Calculated properties

HfZrO4 (space group Pc) was studied in WC (remark: doubtful: it includes the strain energy of another functional's geometry), where its enthalpy of formation equals -3.67 eV/atom.
Within GLLB-SC, MgPb3O4 (space group I4mm) (+1.5% biaxial strain in the (001) plane) is found to have an effective mass of electrons of 0.49 m_e.
Within SCAN, orthorhombic Mn₂Cd₂N (space group Cmmm) is found to have a net spin moment of 0.00 μB per atom.
BCT-zinc oxide was studied in DFT-LDA, where its atomic volume equals 12.0 Å3/atom. When ZnO (P63mc) is measured, the volume is 11.90 Å³/atom (298 K, diffraction).
hexagonal platinum monogermanide (PtGe) (space group P6₃/mmc) was studied in MACE-MPA-0 (machine-learned potential), where its atomic volume equals 17.5 Å3/atom. In experiments on PtGe (Pnma), the volume is 16.08 Å³/atom (diffraction).
Within PBE+D3(BJ), monoclinic TaHfSe₄ (space group P2/m) is found to have an enthalpy of formation of -1.04 eV/atom.
orthorhombic lead chloride (+1.5% isotropic strain within the (001) plane) was studied in DFT (PBEsol) (remark: doubtful), where its effective mass of electrons equals 0.84 m_e.
Within PET-OMAD-S (machine-learned potential), orthorhombic KAgPdBr₄ (space group Pmmm) is found to have a lowest optical phonon frequency at Γ (imaginary shown as negative) of -30.04 1/cm.
triclinic Zr₂N₂O (space group P1) (-4.5% uniaxial strain parallel to [001]) was studied in DFT (PBEsol) (remark: doubtful), where its effective mass of electrons equals 0.86 m_e.
orthorhombic Ba₂CaTi₃O₉ (space group Cmmm) was studied in rigid-ion Morse (force field), where its K0 equals 166 GPa.
Within r2SCAN meta-GGA, SrAg2Si2 (space group I4/mmm) (remark: without LO-TO splitting) is found to have a top zone-centre optical mode of 409 1/cm.
Within r2SCAN meta-GGA, orthorhombic GaAlNAs (space group Pmm2) (+0.75% uniaxial strain parallel to [100]) is found to have a cell parameter a of 3.565 angstrom, a b-axis lattice constant of 3.618 angstrom, a unit-cell parameter c of 4.988 angstrom, a density of 4.791 g/cm^3, an average nearest-neighbor distance of 2.101 angstrom and a shortest As–neighbor distance in the first coordination shell of 2.350 angstrom.
Within DFT-LDA, monoclinic CuCo₂GaO₄ (space group C2/m) (ε_biax = +2.4% in the (100) plane, all other strains zero) is found to have an average nearest-neighbor distance of 1.905 angstrom, a shortest Co–neighbor distance in the first coordination shell of 1.878 angstrom and a longest Co–X distance (X = first-shell neighbor) of 1.911 angstrom.
rhombohedral Li₂TaNbO₆ (space group R3) (-1% uniaxial strain parallel to [0001]) was studied in DFT (PBEsol), where its strain averaged over the two transverse directions equals 0.291 %.
Within DFT (PBE), In5P2As2Sb (space group I-4m2) is found to have an atomic volume of 29.6 Å3/atom.
Within DFT (PBEsol), rhombohedral TaTiSi₂ (space group R-3m) (-3% isotropic strain within the (0001) plane) is found to have a strain along the (0001) plane normal of 4.320 %.
orthorhombic PbHg₂SeTe₂ (space group Imm2) was studied in HSE06 hybrid DFT, where its calculated energy gap equals 0.70 eV.
Within DFT-LDA, monoclinic In₂TeS (space group P2₁/m) is found to have a density of 6.068 g/cm^3, an average nearest-neighbor distance of 2.725 angstrom, a cell parameter a of 7.904 angstrom, a b-axis lattice constant of 6.750 angstrom, a unit-cell parameter c of 7.988 angstrom and a lattice angle β of the conventional cell of 90.88 degrees.
Within PBE+D3(BJ), trigonal HfSnS₄ (space group P-3m1) is found to have an atomic volume of 22.1 Å3/atom.
CsCl-type cobalt aluminide was studied in revTPSS, where its DOS near EF (about ±0.2 eV) equals 0.389 states/eV per atom and its largest atomic spin magnetic moment equals 0.000 Bohr magnetons.
Within DFT (PBE), CuPt-ordered InGaSb₂ (space group R3m) (+2.4% uniaxial strain parallel to [0001]) is found to have an elastic strain energy of 4.171 meV/atom and a uniaxial normal stress (compression negative) of 1.714 GPa.
orthorhombic GeWO₅ (space group Amm2) was studied in SCAN, where its calculated energy gap equals 0.00 eV.
monoclinic CaTlAlN₂ (space group Cm) (lattice fixed to that of CaTlInN₂) was studied in DFT (PBEsol), where its calculated energy gap equals 0.60 eV.
hexagonal molybdenum mononitride (MoN) (space group P6₃/mmc) (lattice fixed to that of NbN) was studied in WC, where its DOS near EF (about ±0.2 eV) equals 0.908 states/eV per atom and its Fermi velocity averaged over the Fermi surface equals 3.395 10⁵ m/s.
VSnS4 (space group P2/m) (+1.6% uniaxial strain along [001]) was studied in PBE+D3(BJ), where its net spin moment equals 0.12 μB per atom.
Within DFT (PBE), a sheet of ZrAsBr (+2% in-plane biaxial strain) (remark: doubtful) is found to have an ionization energy of 6.34 eV.
Within r2SCAN+D3(BJ), hexagonal AlZn (space group P-6m2) (remark: doubtful) is found to have a Fermi velocity averaged over the Fermi surface of 15.30 10⁵ m/s.
Within SevenNet-l3i5+D3(BJ) (machine-learned potential), hexagonal tungsten disulfide (WS₂) (space group P6₃/mmc) is found to have an atomic volume of 17.5 Å3/atom. In experiments on it, the volume is 17.68 Å³/atom (diffraction).
tetragonal BaSrHf₂O₆ (space group P4/mmm) (-1.5% isotropic strain within the (001) plane) was studied in DFT (PBEsol), where its strain along the (001) plane normal equals 0.702 %.
Within vdW-DF-cx, hexagonal WSnSe₄ (space group P-6m2) is found to have a DOS near EF (about ±0.2 eV) of 0.333 states/eV per atom.
Within GFN1-xTB (tight binding), NbTi3O8 (space group Immm) (-1.5% biaxial strain in the (001) plane) is found to have an elastic strain energy of 4.451 meV/atom and a ⟨σ∥⟩ (tension positive) of -5.457 GPa.
Pb3STe2 (space group I4/mmm) (I4mm order) was studied in PBEsol0, where its calculated energy gap equals 1.20 eV.